Simulation summary

Calculations on N5TaW2 (#7) with DFT-r2SCAN yield a volume per atom of 12 Å^3/atom.

Calculations on NaMn2NS (P4mm) with DFT-r2SCAN yield a net spin moment of 0.0 μ_B/atom.

Calculations on GeMgP2 (#122) with r²SCAN+rVV10 yield a mass per unit volume of 3.01 g/cm³, an energy relative to competing phases of 11 meV atom⁻¹ and a cohesive energy Ec of 3.63 eV atom⁻¹. In experiments on GeMgP2 (sphalerite, F-43m), the density is 2.92 g/cm³ (298 K, X-ray).

Calculations on BaMnSbSe4 (Pccm) with DFT-r2SCAN yield a mass per unit volume of 4.57 g/cm³, an energy relative to competing phases of 37 meV atom⁻¹ and a cohesive energy Ec of 3.62 eV atom⁻¹.

With r²SCAN+rVV10, we obtain for Mg2NiP2 (#63) a heat of formation of -0.6 eV atom⁻¹.

Calculations on Al2B5 (#11) with DFT-r2SCAN yield a net spin moment of 0.0 μ_B/atom.

With r²SCAN+rVV10, we obtain for AlC2Ca (#11) a volume per atom of 13 Å^3/atom.

Calculations on SnRu7O16 (Cmmm) with DFT-r2SCAN yield a rigidity modulus of 107 GPa and a Young's modulus (Y) of 281 GPa.

Calculations on BiIn2O6Y (#26) with r²SCAN+rVV10 yield a net spin moment of 0.0 μ_B/atom.

Calculations on N2SiSr (#14) with DFT-HSE06 yield a calculated smallest valence-to-conduction band separation at the same k-point of 4.19 eV. Experimentally, N2SiSr (P21/c) has a band gap of 4.2 eV (powder, diffuse reflectance).

Calculations on MoS4 (#1) with r²SCAN+rVV10 yield a volume per atom of 23 Å^3/atom.

With DFT-r2SCAN, we obtain for ErMo3 (#26) a volume per atom of 19 Å^3/atom.

Calculations on BiLi5O (#33) with DFT-r2SCAN yield a mass per unit volume of 4.04 g/cm³, an energy relative to competing phases of 18 meV atom⁻¹ and a cohesive energy Ec of 3.05 eV atom⁻¹.

Calculations on MgPSSc (#62) with DFT-HSE06 yield a calculated energy gap of 1.1 eV.

With DFT-r2SCAN, we obtain for the PPd4(100) surface (#6) a surface formation energy of 1.3 J/m².

Calculations on RbN (P-62m) with DFT-r2SCAN yield a heat of formation of 0.0 eV atom⁻¹.

Calculations on PaRbS3 (#148) with HSEsol yield a calculated smallest valence-to-conduction band separation at the same k-point of 2.92 eV, a calculated Eg (with SOC) of 2.74 eV, a mass per unit volume of 4.40 g/cm³ and an energy relative to competing phases of -58 meV atom⁻¹.

Calculations on CoFe3 (#123) with DFT-r2SCAN yield a highest magnetic moment on any atom of 2.87 μ_B, a net magnetization of 2.48 T, an abs((N_↑ − N_↓)/(N_↑ + N_↓)) at EF of 18 % and a ferromagnetic stabilization energy relative to the lowest competing magnetic order of 220 meV per magnetic atom. Experiment gives CoFe3 (phase not stated) a saturation magnetisation of 2.504 T (298 K).

With DFT-r2SCAN, we obtain for BaCu2N3Nb (#14) (without spin polarization) a mass per unit volume of 6.19 g/cm³ and a cohesive energy Ec of 4.97 eV atom⁻¹.

Calculations on IO6RuSr2 (#148) with r²SCAN+rVV10 yield a heat of formation of -1.9 eV atom⁻¹.

With r²SCAN+rVV10, we obtain for AlFeSb (#156) a mass per unit volume of 5.23 g/cm³, an energy relative to competing phases of 153 meV atom⁻¹, a cohesive energy Ec of 3.86 eV atom⁻¹ and a N(EF) of 0.29 per eV per atom.

Calculations on Ag2CdCs4CuF12 (#47) with r²SCAN+U+rVV10 yield a heat of formation of -2.3 eV atom⁻¹.

Calculations on Al2CuGaO5 (#156) with DFT-r2SCAN yield a net spin moment of 0.0 μ_B/atom.

Calculations on vaterite BLuO3 (#15) with DFT-r2SCAN yield a volume per atom of 11 Å^3/atom. When BLuO3 (R-3c) is measured, the volume is 11.31 Å³/atom (diffraction).